compound, space group, theory, mean atomic volume [Å³ per atom], experiment
simple cubic Ge, Pm-3m, PW91, 20, Ge (Fd-3m): volume 22.63 Å³/atom (diffraction)